Computed values

At the PBEsol level, GeSi3O8 (space group C2/m, monoclinic) shows a calculated bandgap of 3.71 eV. At the PBE level, BiVO4(100) surface (space group P4/nbm, tetragonal) (film thickness 5.6 Å) shows a calculated bandgap of 2.44 eV. According to PBEsol, Al5PAs3Sb(010) surface (space group Imm2, orthorhombic) (film thickness 8.2 Å) has a calculated bandgap of 0.68 eV. According to HSEsol, the (110) surface of SnGe5 (space group C2/m) (7.9 Å film, hydrogen-capped) has a calculated bandgap of 1.93 eV. According to HSE06, SnSi3 (space group R3m, rhombohedral) has a calculated bandgap of 0.72 eV. According to PBE, PtNiAl3(11-20) surface (space group P3m1, trigonal) (film thickness 4.1 Å) has a calculated bandgap of 0.00 eV. According to HSE06@PBE, Zn4S3Te (space group Amm2, orthorhombic) has a calculated bandgap of 1.62 eV. According to r2SCAN, LiCuPb(11-20) surface (space group P6_3/mmc, hexagonal) (film thickness 7.0 Å) has a calculated bandgap of 0.00 eV. According to HSEsol, BaYbPBr(11-20) surface (space group R3m, rhombohedral) (film thickness 8.9 Å) (remark: 4f levels left out) has a calculated bandgap of 1.83 eV. According to PBE, LiAg2Br3(100) surface (space group Cmmm, orthorhombic) (film thickness 8.4 Å) has a calculated bandgap of 1.00 eV. According to PBE, the (100) surface of Sr4PdPb (space group Pmn21) (8.0 Å film) (remark: doubtful: the gap is so narrow that the bands may be crossed or inverted) has a calculated bandgap of 0.04 eV. According to PBEsol, In2Ga2AlP5(11-20) surface (space group R3m, rhombohedral) (film thickness 4.0 Å) has a calculated bandgap of 1.86 eV. At the r2SCAN level, NaLaHfSnO6 (space group I-4, tetragonal) shows a calculated bandgap of 4.82 eV. Experimentally, bulk KBiS2 (R-3m) has a band gap of 1.55 eV (powder, diffuse reflectance). At the HSE06@PBE level, the (11-20) surface of KBiS2 (space group R-3m) (8.3 Å film) shows a calculated bandgap of 2.72 eV. At the PBEsol level, MnRuP2(100) surface (space group Pmn2_1, orthorhombic) (film thickness 7.4 Å) (remark: doubtful) shows a calculated bandgap of 0.00 eV. At the HSE06@PBE level, Te8Se(100) surface (space group C2, monoclinic) (film thickness 11.1 Å) shows a calculated bandgap of 0.99 eV. According to optB88-vdW, Si5C2Ge3 (space group I-4m2, tetragonal) has a calculated bandgap of 0.00 eV. Experimentally, MoSe2 (3-layer polytype, R3m) has an optical gap of 1.4 eV (nanostructure, 2 layers, 4 K, photoluminescence). At the optB86b-vdW level, a two-dimensional (2D) nanosheet of 3R-MoSe2 (4 monolayers) shows a calculated bandgap of 0.81 eV. In the lab, bulk MgSiN2 (Pna21) shows a band gap of 5.6 eV (X-ray emission and absorption). According to HSE06@PBE, chalcopyrite MgSiN2(110) surface (film thickness 4.9 Å) has a calculated bandgap of 3.28 eV. According to SCAN, the (10-10) surface of Al6As5P (space group P31m) (6.0 Å film) has a calculated bandgap of 1.28 eV. At the HSE03 level, Y2ScAlO6 (space group P-6m2, hexagonal) shows a calculated bandgap of 4.60 eV. According to PBEsol, AlNbN2(11-20) surface (space group R-3m, rhombohedral) (film thickness 4.3 Å) has a calculated bandgap of 0.00 eV. According to r2SCAN, the (100) surface of RuRh (space group C2) (12.6 Å film) has a calculated bandgap of 0.00 eV. In the lab, bulk ZnO (zinc blende, F-43m) shows a band gap of 3.27 eV. At the PBEsol level, ZnO(110) surface (space group F-43m, cubic) (film thickness 4.8 Å) shows a calculated bandgap of 1.49 eV.